Calculations on O5Sn2Zn in Cmcm, no. 63 with HSE06 yield a mean atomic volume of 13.0 A^3/atom. Calculations on alpha-SeSn with r2SCAN+rVV10 yield a mean atomic volume of 26.9 A^3/atom. When SeSn (Fm-3m) is measured, the volume is 27.27 Å³/atom (diffraction). Calculations on CaF2H3La in P-4m2, no. 115 with PBEsol yield a mean atomic volume of 11.9 A^3/atom. With r2SCAN, we obtain for AlNb6Ta in Pmm2, no. 25 a mean atomic volume of 17.9 A^3/atom. With r2SCAN, we obtain for ε1-Cu3Ge in Pmmn a mean atomic volume of 12.4 A^3/atom. Calculations on DyLuS3 in Pnma, no. 62 (spin polarization neglected) with r2SCANh yield a mean atomic volume of 22.7 A^3/atom. Calculations on BrIMgTe2Zr in P3m1, no. 156 with r2SCAN+rVV10 yield a mean atomic volume of 31.1 A^3/atom. With r2SCAN, we obtain for Cs5P3Sn in C2/m, no. 12 a mean atomic volume of 42.5 A^3/atom.